Calculated properties

- AgAuMgSn (space group #216), external pressure of 3 GPa: rev-vdW-DF2 volume 18.8 Å^3/atom
- MnS2 (space group Fd-3m): LDA total magnetic moment per atom 0.91 μ_B/atom
- ordered AlP0.6Sb0.4 (space group #160): PET-MAD-S 1.6 (machine-learned potential) Hill shear modulus 35.53 GPa, isotropic Young's modulus in the Voigt–Reuss–Hill (VRH) scheme 90.25 GPa, elastic stiffness coefficient c11 114.5 GPa, elastic stiffness coefficient c12 40.62 GPa, elastic stiffness coefficient c13 35.36 GPa, elastic stiffness coefficient c33 137.7 GPa
- ScGa3O6 (space group Cm), +1.6% biaxial strain in the (001) plane: PBEsol first-shell Sc bond distance (max.) 2.383 angstrom, lattice strain perpendicular to the (001) planes -1.298 %
- Au5CoSn6 (space group #164): r²SCAN ΔEf -0.09 eV per atom
- nickel selenide (NiSe) (space group #216): LDA volume 17.6 Å^3/atom; vs measured: NiSe (P63/mmc): volume 15.55 Å³/atom (diffraction)
- MgCdSn2O6 (space group R3), +1% biaxial strain in the (0001) plane: PBE computed direct band gap 1.603 eV
- HfZrN2 (space group P4/mmm), +2% biaxial strain in the (001) plane: PBEsol N(E) within ~0.2 eV of EF 0.311 states/eV per atom, mean magnitude of the group velocity on the Fermi surface 10.21 10⁵ m/s, energy relative to the unstrained structure 19.00 meV per atom, mean biaxial stress (tension positive) 12.18 GPa
- InO2Ta (space group #166), external pressure of 10 GPa: PET-OMAD-S (machine-learned potential) volume 13.1 Å^3/atom
- barium aluminum tantalate (Ba2AlTaO6) (space group #123): PBE volume 13.3 Å^3/atom
- Be2Zn2SeSTe2 (space group P3m1): PBEsol density 4.952 g/cm³, average nearest-neighbour interatomic distance 2.361 angstrom, lattice parameter a 3.912 angstrom, cell length c 13.03 angstrom, mean Be-site bond distance (CN = 4) 2.357 angstrom
- Al2AsGaSb2 (space group #44): PET-OMat-S (machine-learned potential) softest optical mode frequency at q = 0 (negative if unstable) 64.32 cm⁻¹